rhombohedral perovskite lanthanum aluminate, uniaxial [11-20] strain of +0.75% / DFT-PBEsol (remark: doubtful) / harmonic mean of the directional hole effective masses 1.534 mₑ
LaScO3 (P3m1), on the lattice of LaYO3 / DFT-PBEsol / mean nearest-neighbour distance 2.197 Å / mean Sc-site bond distance (CN = 4) 2.130 Å
LiCd5O3F5 (R3m) / SevenNet-l3i5+D3(BJ) (machine-learned potential) / Hill shear modulus 19.29 GPa / isotropic Young's modulus in the Voigt–Reuss–Hill (VRH) scheme 52.97 GPa / elastic modulus C11 101.5 GPa / elastic modulus C12 62.62 GPa / elastic modulus C13 51.87 GPa / elastic modulus C33 92.76 GPa
Ta2O5 (Cmmm), +0.75% uniaxial strain along [010] / DFT-PBEsol / a-axis length 3.829 Å / lattice parameter b 13.12 Å / lattice parameter c 3.865 Å / volumetric mass density 7.560 g/cm3 / mean nearest-neighbour distance 1.938 Å / minimum first-shell distance around Ta 1.909 Å [expt.: unstrained Ta2O5 (β, orthorhombic): density 8.18 g/cm³]
Sc3Mn2OsSi3 (Amm2, No. 38) / DFT-PBE / maximum site-projected spin moment 2.450 μB
CdHgSTe (P3m1, No. 156), (0001)-plane biaxial strain: -1% / DFT-PBEsol / minimum optical phonon frequency ω_min at the Γ point (imaginary modes negative) 19.95 cm^-1
rock-salt indium nitride, under 6 GPa pressure / TPSS / mean atomic volume 12.5 A^3/atom [expt.: InN (P63mc) at ambient pressure: volume 15.39 Å³/atom (diffraction)]
IrTe2 (P-3m1) / DFT-PBE / D(E) averaged from about 0.2 eV below to about 0.2 eV above EF 0.590 states/eV per atom / average band velocity magnitude at EF 5.787 10⁵ m/s